Tm2SiO5 in P2_1/c
functional: B3LYP
atomic volume: 12.6 Å³/atom
measured: volume = 12.20 Å³/atom (diffraction)

KIr2P2 in I4/mmm
functional: r2SCAN+rVV10
density ρ: 8.14 g/cm^3
energy relative to the most stable decomposition products: -86 meV atom⁻¹
E_coh: 5.35 eV per atom
total DOS at the Fermi energy: 0.22 per eV per atom

ClV⁺ in strained 3C-SiC (1 back C atom, ε = (−2, −1.5, −1)%)
functional: VASP (HSE06)
spin-Hamiltonian parameter D: 2700 MHz
E (ZFS): 578 MHz
¹³C isotropic hyperfine constant a at the C1 site: 61.5 MHz
anisotropic component b of the hyperfine interaction with ¹³C at C1: 30.6 MHz

BiPO4 in C222_1
functional: DFT-r2SCAN
total magnetic moment per atom: 0.00 μB per atom

Cs2ZrI6 in Fm-3m
functional: DFT-HSE06
computed bandgap: 2.61 eV

LaIrGe in P4/nmm
functional: DFT-r2SCAN
density ρ: 10.04 g/cm^3
energy relative to the most stable decomposition products: 70 meV atom⁻¹
E_coh: 5.85 eV per atom
total DOS at the Fermi energy: 0.34 per eV per atom

Ti3SiC2 MAX phase
functional: DFT-r2SCAN
enthalpy of formation: -0.93 eV per atom

ordered Ni2Ge0.5Si0.5 in P-6
functional: DFT-r2SCAN
density ρ: 8.17 g/cm^3
energy relative to the most stable decomposition products: 3 meV atom⁻¹
E_coh: 4.93 eV per atom
total DOS at the Fermi energy: 0.26 per eV per atom

Zn dopant in Al4Ga32N36
functional: VASP (PBE+U)
capture barrier for holes: 0.0704 eV
emitted photon energy hν: 2.55 eV

K2SrBr3Cl in C2
functional: DFT-HSE06
computed minimum direct band gap: 5.57 eV

K6CuAsO2 in Cmmm
functional: r2SCAN+rVV10
atomic volume: 25.4 Å³/atom

PbTi2SnO6 in P-1
functional: DFT-HSE06
computed bandgap: 2.66 eV

CoRhO2(OH)2 in Cm, (40-1) surface plane, NSP calculation
functional: r2SCAN+rVV10
surface energy: 1.13 J/m^2

half-Heusler YAuPb
functional: DFT-r2SCAN
computed bandgap: 0.00 eV

BN: monolayer hexagonal BN with 1 B, 1 F and 1 O added, and 2 N removed, structure 451ef9
functional: our DFT code (PBEsol)
E − E_initial: -0.36 eV

NdCoAl4 in Pmma
functional: DFT-r2SCAN
density ρ: 4.91 g/cm^3
energy relative to the most stable decomposition products: -2 meV atom⁻¹
total DOS at the Fermi energy: 0.25 per eV per atom

Sr(H2PO2)2 in C2/c
functional: r2SCAN+rVV10
density ρ: 2.73 g/cm^3
energy relative to the most stable decomposition products: 39 meV atom⁻¹
E_coh: 4.36 eV per atom

La2AsO2 in P-1
functional: DFT-r2SCAN
total magnetic moment per atom: 0.00 μB per atom

Sc2RuAl in Fm-3m, (111) surface
functional: r2SCAN+rVV10
surface energy: 1.76 J/m^2

CsCl-type MnZn
functional: DFT-r2SCAN
maximum magnetic moment on an individual atom: 3.82 μ_B
magnetization: 0.00 T
magnitude of the spin polarization at the Fermi level: 0.0 %
energy change from FM to the most stable non-FM ordering: -27 meV per magnetic atom
measured: Mn0.50Zn0.50 (alloy, β1, CsCl type, Pm-3m): ordered moment = 3.4 μB (for Mn, canted, total Mn moment, neutron diffraction)

+2%-strained Cu/Ni3/Co1/Re1/Zn1 heterostructure
functional: DFT-PBEsol
E_strain (magnet + cap): 1.84 J/m^2

Si: silicon with 1 B and 3 O added, and 1 Si removed, in charge state −1, structure afd9dc
functional: our DFT code (PBEsol)
E − E_initial: -1.03 eV

GaAs:Zn ([Zn] = 2×10¹³ cm⁻³, ε = +0.55%)
functional: effective-mass theory with HSE06 parameters and dopant level
remark: the next with an even envelope
energy difference between the ground state and the next level: 16.5 meV

AcIrGaSn2 in P4/nmm
functional: DFT-r2SCAN
density ρ: 9.97 g/cm^3
energy relative to the most stable decomposition products: 48 meV atom⁻¹
E_coh: 4.63 eV per atom
total DOS at the Fermi energy: 0.37 per eV per atom